Simulation summary

formula  space group  system  observed  method  mean atomic volume [Å³/atom]
nickeline (nickel arsenide)  -  -1% biaxial strain in the (10-10) plane  unstrained NiAs (P63/mmc): volume = 14.07 Å³/atom (diffraction)  PBE  15
ZnC2Se2  Pc, No. 7  at 4 GPa  -  LDA  14
InGaAlSb3  P3m1, No. 156  -  -  MACE-MPA-0 (machine-learned potential)  32
B2 TiCu  Pm-3m, No. 221  started as P4/mmm  TiCu (P4/mmm): volume = 14.08 Å³/atom (diffraction)  PBEsol  14
Pb4SSe2Te  Cm  -1.5% biaxial strain in the (100) plane  -  MACE-MPA-0 (machine-learned potential)  30
tetragonal PTO  -  +3% biaxial strain in the (001) plane  unstrained PbTiO3 (P4mm): volume = 12.62 Å³/atom (298 K, diffraction)  SCAN  13
Ga4NPAs2  Fmm2, No. 42  -  -  PET-OMAD-S+D3(BJ) (machine-learned potential)  18
Ba2LaNbO6  C2/m  -1.2% biaxial strain in the (001) plane  unstrained Ba2LaNbO6 (C2/m): volume = 16.10 Å³/atom (diffraction)  r2SCAN  16
Sn2OF5  C2/m, No. 12  -  volume = 14.19 Å³/atom (293 K, diffraction)  LDA  14
Ag6ZnSi  Pmm2, No. 25  +2.25% biaxial strain in the (001) plane  -  PET-OMat-S (machine-learned potential)  17
LiZrNbAu  Pmm2  -  -  SevenNet-l3i5 (machine-learned potential)  18
Co3Bi2S2  C2/m, No. 12  -  -  PBE  18
Sn2ZrTiO6  R3m, No. 160  -  -  MACE-MPA-0 (machine-learned potential)  14
GeSi5C6  P3m1  -  -  PBEsol  11
Fe3GaB  Pm-3m, No. 221  spins alternating (111) planes  -  PBEsol  11
VP2  P6/mmm  -  -  MACE-MPA-0 (machine-learned potential)  13